Q: What does DFT (r2SCAN) give for Al8FeY2 (P4/mmm)?
A: The site-averaged Fe spin moment (incl. induced contributions) is 1.2 Bohr magnetons.

Task: estimate the DFT (r2SCAN) result for Ti6Ru5Ga (Immm).
Answer: density of states at the Fermi energy 0.30 per eV per atom

Task: estimate the r2SCAN+rVV10 result for CrNi2Se3 (P21/m).
Answer: largest magnetic moment from the spin density integrated over an atomic sphere 2.63 Bohr magnetons

Task: estimate the hybrid DFT (HSE06) result for Cs2PaSc2Se6 (C2/m).
Answer: calculated bandgap 1.83 eV

Q: What does r2SCAN+rVV10 give for C22H24CuN4O4 (P-1)?
A: The m_e* (DOS) is 12 m0, the N_c at 300 K is 1e+21 cm⁻³, the CB1–CB2 separation within the CBM spin channel is 1.39 eV, the spin splitting between the conduction band edges is 1.41 eV, the hole effective mass m_p* is 40 m0 and the hole DOS mass m_dh is 9.4 m0.

Task: estimate the r2SCAN shifted to the HSE06 gap result for BaAlF5 (barium pentafluoroaluminate) (P21/c).
Answer: long-wavelength refractive index 1.47, high-frequency dielectric constant ε_∞ 2.16, optical constant n at 589 nm 1.48, birefringence in the long-wavelength limit 0.009, Δn(589 nm) 0.009 and Abbe number (ν_d) 110

Task: estimate the DFT (r2SCAN) result for Mn4AuGeC2 (P-6m2).
Answer: unsigned on-site spin magnetic moment (C, w/ SOC) 0.27 Bohr magnetons

Q: What does DFT (r2SCAN) give for Zr5Sn3P (P63/mcm)?
A: The average Bader volume per Zr atom is 16.4 Å^3, the average Bader volume per Sn atom is 29.4 Å^3 and the average Bader volume per P atom is 20.7 Å^3.

Q: What does DFT (r2SCAN) give for Sc2Co3 (Immm)?
A: The V_zz at the Sc nucleus is -3.04 ×10²¹ V/m², the η_Q(Sc) is 0.65, the modulus of the scandium nuclear quadrupole coupling e²Qq/h is 16.2 MHz and the maximum scandium nuclear quadrupole resonance (NQR) frequency is 3.31 MHz.

Q: What does r2SCAN+rVV10 shifted to the HSE06 gap give for C24H26O6S2 (P-1)?
A: The direct absorption onset at α = 1 μm⁻¹ is 3.78 eV, the calculated absorption threshold measured from the band-gap energy is 0.08 eV, the direct absorption onset at α = 10 μm⁻¹ is 3.79 eV, the absorption coefficient at 589 nm from direct transitions is 0.00 per μm and the ideal solar conversion efficiency of a 0.5 micron thick PV cell without phonon-assisted absorption is 0.3 %.

Q: What does DFT (r2SCAN) give for Mg4NSb2 (I4/mmm)?
A: The average volume per atom is 19.3 Å^3/atom.

Q: What does r2SCAN+rVV10 give for AlTe2 (C2/m)?
A: The heat of formation is -0.34 eV/atom.

Task: estimate the DFT (r2SCAN) result for GaYZn (Imm2).
Answer: average Bader volume per Y atom 16.4 Å^3, average Bader volume per Zn atom 20.5 Å^3 and average Bader volume per Ga atom 23.3 Å^3

Q: What does DFT (r2SCAN) give for B2 IrTm?
A: The average volume per atom is 18.8 Å^3/atom.
As measured, it has a volume of 18.85 Å³/atom (diffraction).

Q: What does DFT (r2SCAN) give for CoHfInRu (F-43m)?
A: The absorptance averaged over the solar spectrum in the opaque limit is 47 %, the VLT (10 nm film) is 27 % and the avg. Im ε_inter for λ from 800 to 2500 nm is 37.

Task: estimate the r2SCAN+rVV10 result for Bi2GaSn (P4/mmm).
Answer: volume-normalized absorption cross section of a small nanosphere in water (400–700 nm) 6.7 μm²/μm³ and volume-normalized absorption cross section of a small nanosphere in water (700–1350 nm) 2.1 μm²/μm³

Q: What does r2SCAN+rVV10 give for Al4BaSe7 (Pc)?
A: The conduction-band effective mass is 0.45 m0.

Task: estimate the DFT (r2SCAN) result for CaRh2Ti2 (I4/mmm).
Answer: closest Ti–Rh contact distance 2.52 angstrom and closest Ca–Rh contact distance 3.26 angstrom

Task: estimate the r2SCAN+rVV10 result for As3La8PS4 (R-3m).
Answer: volume-normalized absorption cross section of a small nanosphere in water (400–700 nm) 9.4 μm²/μm³ and volume-normalized absorption cross section of a small nanosphere in water (700–1350 nm) 24 μm²/μm³

Q: What does r2SCAN+rVV10 give for Cl6H2Pt (C2/c)?
A: The cohesion energy calculated with SO coupling is 2.62 eV/atom.

Task: estimate the DFT (r2SCAN) result for Ba4CaMg5 (P4/mmm).
Answer: Ba 5d projected DOS at the Fermi level (states/eV per Ba atom) 1.06 and Ca 3d projected DOS at the Fermi level (states/eV per Ca atom) 0.72

Q: What does r2SCAN shifted to the HSE06 gap give for Ca2O8Te3 (P-1)?
A: The long-wavelength refractive index is 1.96, the high-frequency dielectric constant ε_∞ is 3.82, the optical constant n at 589 nm is 2.01, the birefringence in the long-wavelength limit is 0.157, the Δn(589 nm) is 0.178 and the Abbe number (ν_d) is 25.

Q: What does DFT (r2SCAN) give for O9Si2Sr3Zr (P21/c)?
A: The bulk elastic modulus is 104 GPa.

Task: estimate the DFT (r2SCAN) result for B2Rh7Sn3 (Cmmm).
Answer: Fermi-level density of states g(E_F) in the presence of SOC 0.32 per eV per atom